Formula & Space group & Case & Functional & Remark & Result & lab value \\
\hline
ZnBeSe$_{2}$ & I$\bar{4}$2d, No. 122 & - & G0W0 with spin-orbit coupling & - & calculated E$_{gap}$ 3.96 eV & - \\
ZrAuIn & F$\bar{4}$3m, No. 216 & - & r2SCAN & - & density 9.72 g/cc; cohesion energy 3.90 eV per atom; N(E$_{F}$) 0.112 per eV per atom & - \\
Ba4PdTaO8 & Cmmm & - & r2SCAN & - & density 7.10 g/cc; cohesion energy 5.77 eV per atom & - \\
CuHg$_{2}$AlTe$_{4}$ & I$\bar{4}$2m, No. 121 & - & the study of doping limits (r2SCAN, against HSE06's band edges) & - & E$_{CBM}$ − E$_{pin}$ for n-type doping 0.22 eV; VBM-referenced Fermi energy at the hole-doping limit 0.15 eV; lesser of the p-type doping limit above E$_{V}$ and the n-type doping limit below E$_{C}$ 0.15 eV & - \\
NbTe$_{3}$ & Cmcm, No. 63 & - & r2SCAN+rVV10 & - & net spin moment 0.00 μ_B/atom & - \\
Ca$_{3}$MgO$_{4}$ & Cmmm, No. 65 & point defect Ga$_\text{Mg}$ & the study of a defect in HSE06 (with r2SCAN's lattice and size correction) & - & E$_{C}$ − E$_{D}$ (HSE06) 1.71 eV; acceptor transition level of the defect above the valence band maximum (HSE06) 3.94 eV; distance of the deepest charge transition level from the closer band edge, calculated with HSE06 1.71 eV & - \\
AgIn$_{3}$As$_{2}$Se$_{2}$ & P$\bar{4}$m2, No. 115 & - & HSE06+D3 & - & net spin moment 0.00 μ_B/atom & - \\
Al2GeS & I-42d & (110) surface & the study of adsorption in HSE06 (starting from r2SCAN+rVV10's structures) & - & adsorption energy E$_{ads}$ of H at the HSE06 level -0.10 eV & - \\
cesium oxotetrafluorovanadate(V) & Pnma, No. 62 & - & r2SCAN & - & density 3.75 g/cc; energy relative to competing phases -65 meV atom⁻¹; cohesion energy 4.73 eV per atom & - \\
zirconium monotelluride & P4/nmm, No. 129 & - & r2SCAN+D4 & - & net spin moment 0.00 μ_B/atom & - \\
RbSbTe$_{2}$ & R$\bar{3}$m, No. 166 & - & r2SCAN+rVV10 & - & bulk modulus B$_{0}$ 30 GPa & - \\
CeNiZn$_{4}$ & P$\bar{6}$m2, No. 187 & - & r2SCAN & - & maximum atomic magnetic moment μ$_{max}$ 0.87 μ_B; magnetization 0.00 T; modulus of the electron spin polarization P(E$_{F}$) 0.00 %; E(lowest non-FM order) − E(FM) -5 meV per magnetic atom & - \\
BaSbO2Cl & Cmcm & - & r2SCAN+rVV10 & - & net spin moment 0.00 μ_B/atom & - \\
MAX-phase chromium aluminum carbide (10$\bar{1}$0) & - & spin-unpolarized & LDA & - & surface energy 2.46 J m-2 & - \\
MgZr$_{2}$ (0001) & R$\bar{3}$m, No. 166 & - & r2SCAN & - & ΔE$_{ads}$ of undissociated H$_{2}$O at the r²SCAN level -0.81 eV & - \\
Ta$_{2}$VC$_{2}$ & R$\bar{3}$m, No. 166 & - & r2SCAN, for its lowest face & - & γ$_{s}$ 2.12 J m-2; work function 4.29 eV & - \\
Ba$_{3}$AgSn$_{3}$ & Imm2, No. 44 & - & r2SCAN+rVV10 & - & formation enthalpy -0.70 eV per atom & - \\
antifluorite distrontium silicide & - & - & HSE06 & - & net spin moment 0.00 μ_B/atom & - \\
Pr2Pd21P6 & Fm-3m & - & r2SCAN & - & bulk modulus B$_{0}$ 166 GPa & - \\
Hf$_{4}$PdAg (001) & P4/mmm, No. 123 & - & PBEsol & - & work function φ 4.35 eV & - \\
spinel magnesium indium sulfide & - & - & r2SCAN & - & density 4.04 g/cc; energy relative to competing phases -10 meV atom⁻¹; cohesion energy 3.65 eV per atom & density 4.132 g/cm³ (spinel, X-ray density) \\
niobium tin carbide MAX phase & P6$_{3}$/mmc, No. 194 & - & r2SCAN & - & bulk modulus B$_{0}$ 171 GPa & bulk modulus 180 GPa (211 MAX phase, hexagonal, powder, 300 K, high-pressure synchrotron XRD in DAC) \\
Pt$_{2}$MnAl (112) & I4/mmm, No. 139 & - & r2SCAN & - & surface energy 1.49 J m-2 & - \\
Gd3LuTa12O36 & Cm & - & r2SCAN & - & V/N 12.5 Å^3/atom & - \\
Ta$_{2}$V$_{2}$C$_{3}$ & R$\bar{3}$m, No. 166 & - & r2SCAN & - & weighted surface energy γ̄ (Wulff shape) 2.03 J m-2; area fraction of the dominant facet family in the Wulff shape 84 %; flatness of the equilibrium crystal shape 1.07; elongation of the equilibrium crystal shape 1; degree of sphericity of the equilibrium crystal habit 0.84; 5 nm particle formation energy -0.422 eV per atom & - \\
Zr4BN & P2/m & - & r2SCAN & - & net spin moment 0.00 μ_B/atom & - \\
Cu$_{7}$Ge & Fm$\bar{3}$m, No. 225 & point defect F$_\text{i}$ & PBEsol & - & interstitial fluorine binding energy -0.08 eV; volume change on inserting one F atom 16.0 Å^3; change in the cell's net magnetic moment due to a single fluorine interstitial 0.00 μ_B & - \\
LiCo$_{2}$Ni$_{5}$ & P4/mmm, No. 123 & - & r2SCAN & - & formation enthalpy 0.03 eV per atom & - \\
BaCaTi2O6 & Amm2 & - & r2SCAN+rVV10 & - & bulk modulus B$_{0}$ 107 GPa & - \\
Zr$_{6}$CuBi$_{2}$ & P$\bar{6}$2m, No. 189 & - & r2SCAN & - & elongation of the equilibrium crystal shape 1.12; flatness of the equilibrium crystal shape 1; area fraction of the dominant facet family in the Wulff shape 37 %; weighted surface energy γ̄ (Wulff shape) 1.50 J m-2; 5 nm particle formation energy -0.109 eV per atom; degree of sphericity of the equilibrium crystal habit 0.96 & - \\
LaAu$_{4}$Ge$_{2}$ (131) & Cmmm, No. 65 & - & r2SCAN & on (131), N next to La, H to Ge & r2SCAN energy of NH$_{3}$ fragments coadsorbed on neighboring sites -0.10 eV & - \\
FeIn$_{3}$Al$_{8}$Sb$_{12}$ (011) & P1, No. 1 & - & r2SCAN+rVV10 & - & surface energy 0.81 J m-2 & - \\